Computed values

When AlCr2LuO6 (R3) is calculated with hybrid DFT (HSE06), the atomic volume is 10 A^3/atom. We ran PET-OMat-S (machine-learned potential) on NbZr3CN3 (Amm2) and found that its frequency of the lowest Γ-point optical mode (negative values denote imaginary frequencies) is 109.2 1/cm. When InGe (F-43m) is calculated with rSCAN, the atomic volume is 29 A^3/atom. When MoV3Nb2 (R-3m) (-3% (0001) biaxial strain, out-of-plane dimension fixed) is calculated with DFT (r2SCAN), the elastic strain energy is 42.50 meV per atom and the average in-plane stress (σxx + σyy)/2 (tensile > 0) is -15.44 GPa. We ran DFT (LDA) on InNaSe2 (R-3m) and found that its atomic volume is 23 A^3/atom. When it is measured, the volume is 23.79 Å³/atom (diffraction). We ran PET-OMat-S (machine-learned potential) on Nb2Cu3 (I4/mmm) (remark: without LO-TO splitting) and found that its maximum zone-center phonon frequency (no LO-TO splitting) is 215 1/cm. When AlTlSrSe4 (P4/nbm) is calculated with DFT-PBEsol, the formation enthalpy is -1.0 eV per atom. We ran DFT-PBEsol on YIn2ScN4 (Pmm2) and found that its isotropic aggregate VS is 2.620 km/s and its θD from the mean sound velocity is 351.1 K. When HfZr2S3Se3 (R3) (-0.5% uniaxial strain along [11-20]) is calculated with r2SCAN+D3(BJ), the atomic volume is 24 A^3/atom. We ran DFT-PBEsol on Zn4Ag4Cu (I4/mmm) (using the AuAg4Zn4 cell parameters) and found that its density of states within about 0.2 eV of the Fermi energy is 0.296 states/eV per atom. When Mg3BeS2Te2 (R3m) is calculated with MACE-MPA-0 (machine-learned potential), the VRH shear modulus G is 15.95 GPa, the E_VRH is 43.03 GPa, the elastic modulus C11 is 72.85 GPa, the elastic modulus C12 is 32.34 GPa, the elastic modulus C13 is 31.38 GPa and the elastic modulus C33 is 94.20 GPa. We ran DFT (r2SCAN) on Ga2AlAs2Bi (P3m1) and found that its calculated E_gap is 0.0 eV. We ran HSE06+BSE on TaLaCa2O6 (R-3) (remark: doubtful) and found that its binding energy Eb of the lowest-energy direct exciton is 1.105 eV, its first bright exciton energy EX is 4.792 eV and its refractive index at 589 nm including excitonic effects is 2.063. When SiSn (P63mc) is calculated with DFT (r2SCAN), the B0 is 64 GPa. We ran B3LYP on La2Cs2OSe3 (P3m1) and found that its atomic volume is 33 A^3/atom. We ran AM05 on KNbO3 (Pm-3m) (+3% uniaxial strain along [001]) and found that its atomic volume is 13 A^3/atom. Experimentally, unstrained KNbO3 (P4mm) has a volume of 12.98 Å³/atom (diffraction).